DFT results

cubic Ta3W5 [Im-3m] by hybrid DFT (HSE06) => lowest optical phonon at the zone centre (negative if imaginary) 148.7 cm⁻¹
orthorhombic Hf6CdAg5 [Cmm2] by PET-OMat-S (machine-learned potential) => energy of formation -0.12 eV per atom
rhombohedral WV2S6 [R-3] by vdW-DF => energy of formation -0.96 eV per atom
orthorhombic BaAl2S2Se2 [Cccm] by DFT (PBEsol) => elastic Debye temperature 253.4 K
BaIr2Cu [R3m] by MACE-MPA-0 (machine-learned potential) => bulk modulus 85 GPa
monoclinic Co2CuAl2 [Cm] by PBEsol+DMFT => largest lasting moment of a d shell in the paramagnet 0.499 μB, largest instantaneous moment of a d shell 1.485 μB, mass enhancement of the quasiparticles 1.645
Cd4ZnS5 [I-4m2] by DFT (r2SCAN) (remark: without LO-TO splitting) => top optical phonon 304 cm⁻¹
monoclinic Be2ZnCdTe4 [Pc] by SevenNet-0 (machine-learned potential) => volume 27.4 Å³ per atom
orthorhombic LaInO3 [Pnma], [100] axis strained by -2.25%, remaining dimensions unchanged by DFT (PBEsol) => energy relative to the unstrained cell 5.446 meV/atom, uniaxial stress, positive in tension -5.645 GPa
CsCl-type CoSi [Pm-3m], biaxial ε∥ = -0.75%, (001) plane by DFT (r2SCAN) => density 6.905 g/cm³, mean distance to the nearest neighbour 2.387 Å, shortest distance from Co to its first shell of neighbours 2.387 Å, longest distance from Co to its first shell of neighbours 2.387 Å, strain normal to the (001) plane 0.720 % [experimental value: unstrained CoSi (B20, P213): density = 6.5 g/cm³]
trigonal CaAlGeH [P3m1] by LDA (VWN) => hole mass (harmonic mean over directions) 0.315 m_e
trigonal ordered HgSe0.125Te0.875 [P3m1] by PET-OMat-S (machine-learned potential) => elastic constant C44 11.02 GPa, Poisson's ratio (Hill average) 0.327, longitudinal speed of sound in a polycrystal 2.569 km/s, transverse speed of sound in a polycrystal 1.302 km/s, elastic Debye temperature 131.4 K
InB3N4 [P-4m2] by DFT (r2SCAN) (remark: without LO-TO splitting) => top optical phonon 1103 cm⁻¹
monoclinic Rb2K3NaF6 [C2] by r2SCAN+D3(BJ) (remark: doubtful) => hole mass (harmonic mean over directions) 5.130 m_e
monoclinic ordered Ta0.5Nb0.5Au5 [C2/m] by PET-OMat-S (machine-learned potential) => bulk modulus 145 GPa
trigonal Ga3N2As [P3m1] by DFT (PBEsol) => lowest optical phonon at the zone centre (negative if imaginary) 63.41 cm⁻¹
tetragonal Na2LiTaS4 [P-42m] by DFT (r2SCAN) => volume 36.1 Å³ per atom
rhombohedral HgGa4P4Te [R3m] by DFT (r2SCAN) (remark: doubtful: the gap is so narrow that the bands may be crossed or inverted) => calculated band gap 0.02 eV
orthorhombic Zn2PN3 [Cmc21], uniaxial [100] strain of -1% by DFT (r2SCAN) => lattice constant a 9.235 Å, lattice constant b 5.466 Å, lattice constant c 4.940 Å, density 5.427 g/cm³, mean distance to the nearest neighbour 1.752 Å, shortest distance from P to its first shell of neighbours 1.611 Å [experimental value: Zn2PN3 (Cmc21): a = 9.378, b = 5.477, c = 4.924 Å (powder X-ray diffraction, on the paper's own axes)]
rhombohedral Pd2CuSn4 [R-3m], biaxial ε∥ = -1.6%, (10-10) plane by DFT (PBEsol) => volume 20.2 Å³ per atom
orthorhombic Al5N3PAs [Imm2] by DFT (PBEsol) => volume 14.1 Å³ per atom
monoclinic LaBrI2 [P21/m] by DFT (PBEsol) (remark: without LO-TO splitting) => top optical phonon 138 cm⁻¹
tetragonal Ba2Al2O5 [I-42m] by PBEsol+D3 => hole mass (harmonic mean over directions) 2.071 m_e
orthorhombic TiS3 [Cmcm] by r2SCAN+D3(BJ) => volume 18.7 Å³ per atom [experimental value: TiS3 (P21/m): volume = 18.12 Å³/atom (293 K, diffraction)]
tetragonal B2NAs [P-4m2], pressurized to 7.5 GPa by TASK => calculated band gap 0.17 eV
tetragonal ErZrTi2P2 [I4mm] by HSE12s => net moment 0.74 μB per atom
tetragonal GaNbO4 [I-4] by DFT-LDA => calculated band gap 5.02 eV
tetragonal Y4FeRuNi2 [I4/mmm] by hybrid DFT (HSE06) => energy of formation -0.17 eV per atom
tetragonal Mo2IrZn [P4/mmm], at the lattice parameters of Fe2IrZn by WC => density of states within about 0.2 eV of the Fermi level 0.730 states/eV per atom, mean Fermi velocity 4.358 10⁵ m/s
Ru2Ni [P-3m1], +2.4% biaxial strain in the (0001) plane, other dimensions held by HISS => calculated band gap 0.00 eV
K2AuBr4 [P4/mmm] by optB88-vdW => shear modulus (Hill average) 8.10 GPa, Young's modulus (Hill average) 20.63 GPa, elastic constant C11 32.37 GPa, elastic constant C12 11.16 GPa, elastic constant C13 6.93 GPa, elastic constant C33 23.92 GPa
trigonal MgZn2O3 [P3m1] by DFT (r2SCAN) => energy of formation -2.07 eV per atom